crystal  space group  system  theory  remark  formation energy [eV/atom]  lab value
B1 lanthanum monosulfide  -  -  PBEsol  -  -2.24  formation enthalpy = -464.42 kJ/mol (298 K)
monoclinic Ga<sub>3</sub>AlP<sub>3</sub>As  No. 8  -  MACE-MPA-0 (machine-learned potential)  -  -0.45  -
H₁₂CuSiN₂O₆  P-1  -  PBEsol+D3  doubtful: it includes the strain energy of another functional's geometry  -1.07  -
ZrMoSe<sub>4</sub>  -  2D slab  PW91  doubtful: it includes the strain energy of another functional's geometry  -0.86  -
trigonal Al<sub>3</sub>CuIrMo<sub>3</sub>  No. 156  -  PET-MAD-S 1.6 (machine-learned potential)  -  -0.16  -
orthorhombic ordered Zr<sub>0.5</sub>Ti<sub>0.5</sub>O<sub>2</sub>  No. 59  -  revTPSS  doubtful: it includes the strain energy of another functional's geometry  -3.12  ZrTiO4 (Pbcn): formation enthalpy = -2024.1 kJ/mol (298 K)
SnGeC6  P-42m  -  PBEsol  -  1.28  -
orthorhombic Au<sub>4</sub>GeSiSb<sub>4</sub>  No. 38  -  PBE  -  0.18  -
Zn2SSe  Cm  -  PBE  -  -0.74  -
trigonal Zn<sub>5</sub>Cd<sub>2</sub>CuO<sub>8</sub>  No. 156  -  PBEsol  -  -1.18  -
CaF2  Fm-3m  -  PBE  -  -3.93  formation enthalpy = -4.2425 eV/atom (fluorite, 298.15 K)
rhombohedral Sc<sub>2</sub>SeTe<sub>2</sub>  No. 166  -  rev-vdW-DF2  -  -1.36  -
monoclinic potassium indium diphosphate  No. 5  -  r2SCAN  doubtful: it includes the strain energy of another functional's geometry  -2.24  -
monoclinic CrTaV<sub>2</sub>C<sub>4</sub>  No. 12  -  r2SCAN  doubtful: it includes the strain energy of another functional's geometry  -0.45  -
rhombohedral Ti<sub>2</sub>SnMnO<sub>6</sub>  No. 146  -  LDA  doubtful: it includes the strain energy of another functional's geometry  -2.55  -
monoclinic ordered Si<sub>0.375</sub>Ge<sub>0.625</sub>  No. 8  -  BLYP  doubtful: it includes the strain energy of another functional's geometry  0.08  -
cubic SnPtCuAu  No. 216  -  SevenNet-l3i5 (machine-learned potential)  -  -0.13  -
ordered CuTa₀.₅Nb₀.₅O₃  R3  -  RPBE  -  -1.87  -
Sn2ZrTiO6  R3m  -  PBEsol  -  -2.43  -
hexagonal InCu<sub>4</sub>Ge  No. 187  -  PBEsol  doubtful: it includes the strain energy of another functional's geometry  0.11  -
trigonal GaIn<sub>3</sub>TeSe<sub>3</sub>  No. 156  -  LDA  doubtful: it includes the strain energy of another functional's geometry  -0.39  -
monoclinic Mo<sub>2</sub>W<sub>2</sub>S<sub>3</sub>Te<sub>5</sub>  No. 6  -  PET-OMat-S (machine-learned potential)  doubtful: it includes the strain energy of another functional's geometry  -0.39  -
tetragonal Ti<sub>2</sub>PbCaO<sub>6</sub>  No. 121  -  PBEsol  -  -2.82  -
rhombohedral BiCuSe<sub>2</sub>  No. 160  -  PBE  -  -0.11  BiCuSe2 (phase not stated): formation enthalpy = -105.9 kJ/mol, or -0.2744 eV/atom (298 K, EMF)
trigonal copper indium sulfide  No. 156  -  LDA  -  -0.52  CuInS2 (I-42d): formation enthalpy = -222 kJ/mol (give or take 0.034, from 902 to 1,110 K, by Knudsen-cell mass spectrometry)
monoclinic FeCuCaF<sub>7</sub>  No. 15  -  PBE+U  -  -2.85  -
tetragonal WTiYbO<sub>6</sub>  No. 99  -  PBE  doubtful: it includes the strain energy of another functional's geometry  -2.68  -
trigonal SnReTe<sub>4</sub>  No. 156  -  rev-vdW-DF2  -  0.16  -
trigonal GeNb<sub>3</sub>C<sub>3</sub>Sn  No. 156  -  rVV10  -  0.16  -
monoclinic Ni<sub>3</sub>GeSi<sub>2</sub>  No. 6  -  PBEsol  -  -0.44  -
monoclinic Ga<sub>4</sub>B<sub>3</sub>P<sub>7</sub>  No. 8  -  MS2  doubtful: it includes the strain energy of another functional's geometry  -0.28  -
trigonal MoNbTiN<sub>3</sub>  No. 156  -  PBEsol  -  -1.17  -